Compound	Space group	System	Theory	Result	expt.
low quartz (SiO2)	-	[11-20], [0001] shear strain component = +3.6%	HSE06 hybrid DFT	calculated Eg (direct) 7.984 eV; optical transition energy (median) 15.88 eV; energy relative to the unstrained structure 2.819 meV atom⁻¹; shear stress component 1.914 GPa	unstrained SiO2 (P42/mnm): optical gap = 8.75 eV (single crystal, 290 K, optical absorption threshold)
bcc Ar	Im-3m	under 4 GPa	HISS	calculated Eg (direct) 11.76 eV	Ar (fcc, Fm-3m) at ambient pressure: band gap = 14.2 eV